Simulation summary

HSE06 gives Cs3MnF7 in P4/mbm a computed minimum direct energy gap of 4.28 eV, a crystal density of 4.31 g/cc and a ΔE vs. competing phases of 3 meV atom⁻¹.
r2SCAN predicts that FeCo3Ni3 intermetallic in P6_3/m has a cell volume per atom of 10.7 Å³/atom.
r2SCAN predicts that SrPbGeO4(010) in P2_12_12_1 has a valence band maximum below the vacuum level of 6.19 eV.
r2SCAN gives Ti2AlN MAX phase a r2SCAN λ⟨ω²⟩ with spin-orbit correction where applied of 496 meV² and an ω_log (r2SCAN, with any SOC correction) of 36.1 meV.
r2SCAN gives VNiSi in Pnma a max. atomic moment of 1.34 μB, a μ0M of 0.00 T, a modulus of the electron spin polarization P(EF) of 0.00 % and a lowest energy among non-FM spin configurations, referenced to FM of -42 meV per magnetic atom.
Boltzmann equation in r2SCAN gives Li2CaGeO4 in I-42m a Wigner coherence term as a fraction of the total lattice thermal conductivity at 300 K (r2SCAN, Boltzmann transport) of 4.52 %, a κL anisotropy (max/min) at 300 K from the r²SCAN phonon BTE of 1.55, a lattice thermal conductivity along the least conductive direction at 300 K (r2SCAN) of 5.67 W/(m·K), a mean phonon Γ/ω at 300 K (r2SCAN BTE) of 1.87 % and a r2SCAN BTE lattice thermal conductivity at 300 K, averaged over x, y and z of 7.74 W/(m·K).
r2SCAN predicts that Pd3S2 (palladium sulfide) in R32 has a modulus of rigidity (G) of 34 GPa and an E of 93 GPa.
TASK predicts that AgCuCdSiTe4 in I-4 has a computed energy gap of 1.46 eV.
the Boltzmann equation for a metal (on r2SCAN's electron-phonon coupling, with PBEsol's spin-orbit correction) predicts that Th2C2As in C2/c has an electron MFP at 300 K (r²SCAN, incl. SOC correction if any) of 7.6 nm, an intrinsic (phonon-limited) resistivity ρe-ph at T = 300 K (r²SCAN plus SOC correction, if any) of 53.66 μΩ-cm, a ρ(300 K) for 8 nm × 8 nm wire (r2SCAN, SOC-corrected where applicable) of 38.6 μΩ-cm, a τ_Drude(300 K) of 10.87 fs, a resistivity anisotropy ρ_max/ρ_min (r2SCAN, with any spin-orbit correction) of 15.88 and a r2SCAN electron-phonon resistivity at 300 K in the lowest-resistivity direction, including any SOC correction of 24.71 μΩ-cm.
r2SCAN predicts that the (001) surface of LiZr2N3 in Cmcm has a valence band maximum below the vacuum level of 4.60 eV.
r2SCAN gives Ni5Zn2Sb in I4/mmm an E_f of -0.16 eV atom⁻¹.
r2SCAN predicts that the (001) surface of Mn3Co4Ge6 (manganese cobalt germanide) in Cmm2 has a surface energy per unit area of 1.27 J/m².
r2SCAN, from the Fermi surface predicts that τ-MnAl in P4/mmm has an average plasma frequency of 4.14 eV.
r2SCAN predicts that Ac2GeO5 in Pnma has a crystal density of 9.22 g/cc, a ΔE vs. competing phases of 102 meV atom⁻¹ and an energy of cohesion of 6.16 eV atom⁻¹.
r2SCAN+rVV10 gives ordered Cd0.8Zn0.2Se in R3m a modulus of rigidity (G) of 16 GPa and an E of 44 GPa.
Meep, on r2SCAN predicts that B27-TiB (gap: HSE06) has a two-pitch best-focus delta of the mask of 7.7 nm and a dense-line contrast of the mask of 93.9 %.
r2SCAN+U gives LiHgVO4 (lithium mercury vanadium oxide) in Cmcm a computed minimum direct energy gap of 2.18 eV and a computed band gap including spin-orbit coupling of 2.12 eV.
In the lab, AgGaO2 (Pna21) shows a band gap of 2.2 eV (powder). HSE06 gives alpha-AgGaO2 in R-3m a computed minimum direct energy gap of 3.42 eV.
r2SCAN+rVV10 predicts that ordered GeTe0.25S0.75(001) in P-1 has a valence band maximum below the vacuum level of 4.45 eV.
r2SCAN gives RhSn in P213 a magnetization M of 0.00 Bohr magnetons per atom.
HSE06 gives NaGaGe2O6 clinopyroxene a computed minimum direct energy gap of 5.05 eV.
r2SCAN+rVV10 gives Bi3SbS6(10-1) in P2_1/m a surface energy per unit area of 0.34 J/m².
Meep, on r2SCAN with the gap of G0W0 from r2SCAN gives CoAl3O6 (cobalt aluminum oxide) in R3 (gap: G0W0, wavelength: 193, period: 100, width: 30, height: 150) an extinction ratio of the wire-grid polariser at a wavelength of 193 nm of 28.0 dB and a transmission of the wire grid at 193 nm of 31 %.
Meep, on r2SCAN gives MnCoAl5 intermetallic in P4/mmm an extinction ratio of the wire-grid polariser at a wavelength of 193 nm of 14.5 dB and a transmission of the wire grid at 193 nm of 33 %.
r2SCAN predicts that B13C2 in R-3m has an E_f of -0.09 eV atom⁻¹.
r2SCAN predicts that Nb12O29 (niobium oxide) in C2/m has a modulus of rigidity (G) of 63 GPa and an E of 168 GPa.
a photodiode's simulation (drift-diffusion, with HSE06's gap and AMSET on r2SCAN's bands) predicts that ilmenite-type MgGeO3 has a photodiode 3 dB bandwidth of 9.84 GHz, an efficiency-bandwidth product of 9.84 GHz, a saturation current density J_sat of 1112.7 A/cm² and a QE at 193 nm of 100 %.
r2SCAN predicts that CsScMo2O8 (cesium scandium molybdenum oxide) in P-3m1 has a computed energy gap of 4.13 eV.
HSE06 predicts that CaPb3Se4 (calcium lead selenide) in Pm-3m has a computed energy gap of 0.72 eV.
r2SCAN gives La2Y2O (lanthanum yttrium oxide) in P4/mmm a modulus of rigidity (G) of 37 GPa and an E of 91 GPa.
Meep, on r2SCAN with the gap of HSE06 gives Y3CoO6 (yttrium cobalt oxide) in Cmc2_1 an extinction ratio of the wire-grid polariser at a wavelength of 193 nm of 13.1 dB and a transmission of the wire grid at 193 nm of 48 %.
r2SCAN+U with the gap of HSE06, with independent particles gives calcite-type VBO3 in R-3c an extinction coefficient κ of the film at a wavelength of 193 nm of 0.45 and a film refractive index at 193 nm of 2.11.